Simulation summary

r²SCAN gives B1 rubidium hydride a theoretical E_g of 3.32 eV. When RbH (Fm-3m) is measured, the optical gap is 4.91 eV (at an unstated temperature, by optical transmission).

HSE gives CsFH2Sr in #123 (constrained to the CsCaH2F lattice) a theoretical E_g of 3.49 eV.

MACE-MPA-0 (machine-learned potential) predicts that Co3Mo2Pt in #187 has an E_f of 0.10 eV atom⁻¹.

GGA-PBEsol predicts that Br3SbSr3 in #221 has a static relative permittivity of 11.0.

MACE-MPA-0 (machine-learned potential) gives Al2LaPt2 in #123 a G_H of 45.37 GPa, a Hill-averaged Young's modulus of 120.2 GPa, an elastic stiffness c11 of 160.2 GPa, an elastic stiffness c12 of 76.87 GPa, an elastic stiffness c13 of 84.72 GPa and an elastic stiffness c33 of 228.1 GPa.

r2SCAN+D3(BJ) gives Sc4Ge2Br3Cl in Cm an E_f of -1.69 eV atom⁻¹.

GGA-PBEsol gives Sc2Se4Ti in #65 (remark: without LO-TO splitting) a highest phonon wavenumber at q = 0 (without LO–TO splitting) of 283 cm⁻¹.

HSE gives GaPtZr in #194 a lowest zone-center optical phonon frequency (negative if imaginary) of 45.82 cm⁻¹.

r²SCAN predicts that GaPZr2 in #63 (remark: without LO-TO splitting) has a highest phonon wavenumber at q = 0 (without LO–TO splitting) of 399 cm⁻¹.

r²SCAN predicts that AgAuPtZn in #99 has a phonon resistivity ρ_ph perpendicular to c at T = 300 K of 4.155 uOhm cm, an e-ph resistivity at 300 K (I ∥ c) of 4.170 uOhm cm, a λ_ep of 0.202 and an electronic MFP λ_e (T = 300 K) of 27.21 nm.

mBEEF gives CaO6Sr5 in #12 a volume per atom of 17.0 A^3/atom.

PET-OMAD-S (machine-learned potential) gives Hf2PtV3 in #166 (uniaxial strain ∥ [0001]: +1.5%, transverse dimensions constant) (remark: without LO-TO splitting) a highest phonon wavenumber at q = 0 (without LO–TO splitting) of 301 cm⁻¹.

GGA-PBEsol gives ordered Cd0.5Zn0.5S0.75Te0.25 in #160 (-3% biaxial strain in (0001), no Poisson relaxation) a lowest zone-center optical phonon frequency (negative if imaginary) of 11.46 cm⁻¹.

DFT-LDA gives CaCoLa2Ni in #6 a DOS near E_F (about ±0.4 eV) of 1.044 states/eV per atom.

WC predicts that Fe3NiZr8 in #89 has a DOS near E_F (about ±0.4 eV) of 1.112 states/eV per atom.

DD-r2SCANH gives Rb2ScSe4Y in #10 a theoretical minimum vertical band gap of 3.130 eV.

DFT-LDA gives AlBiSe in #11 a lowest zone-center optical phonon frequency (negative if imaginary) of 46.87 cm⁻¹.

GGA-PBEsol gives Pt3Rh in Pm-3m a volume per atom of 14.6 A^3/atom.

DFT-LDA gives BaCaAsF in P4/nmm a lowest zone-center optical phonon frequency (negative if imaginary) of 47.52 cm⁻¹.

GGA-PBEsol gives Ga3N4Ti in #221 a DOS near E_F (about ±0.4 eV) of 0.265 states/eV per atom, a G_H of 114.2 GPa, a Hill-averaged Young's modulus of 293.1 GPa, a maximum zone-centre phonon frequency ω_max of the modelled cell of 552.0 cm⁻¹, a mixing energy relative to GaN and TiN in the Fm-3m structure of 135.7 meV/atom and a polycrystalline Poisson's ratio ν (Hill average) of 0.283.

MEAM (force field) predicts that Cu3Au-type MnNi3 (under uniaxial strain of +2% in the [110] direction) has a strain energy per atom of 2.554 meV/atom and an axial stress under uniaxial loading (tensile positive) of 3.519 GPa.

OFR2 predicts that Ga2NiZr6 in #189 has a volume per atom of 19.5 A^3/atom.

GGA-PBEsol predicts that FrRbS4 in C2/m has a theoretical E_g of 0.00 eV.

r²SCAN gives Fe4NbPd in #216 (remark: without LO-TO splitting) a highest phonon wavenumber at q = 0 (without LO–TO splitting) of 423 cm⁻¹.